DFT results

Within DFT-PBEsol, HfWO₅ in C2 ((100)-plane biaxial strain: +2.4%) (remark: doubtful) is found to have a reciprocal of the direction-averaged inverse hole effective mass of 3.013 m_0.
Measurements on unstrained BaAgAs (P63/mmc) find a volume of 27.32 Å³/atom (diffraction). Within DFT-r2SCAN, BaAgAs in P6₃/mmc ((101̄0)-plane biaxial strain: -3%) is found to have a cell volume per atom of 26.6 Å3/atom.
Sr2HfZrO6 in P21/c (+2.4% biaxial strain in the (001) plane) was studied in DFT-PBE, where its calculated lowest direct band-gap energy E_dir equals 3.618 eV.
Li5Sb in R32 was studied in DFT-PBE, where its crystallographic density Dx equals 2.355 g/cm3, its mean nearest-neighbor separation equals 2.884 Å, its unit-cell edge length a equals 5.116 Å, its c lattice constant equals 14.60 Å and its mean Sb-site bond distance (CN = 12) equals 2.953 Å.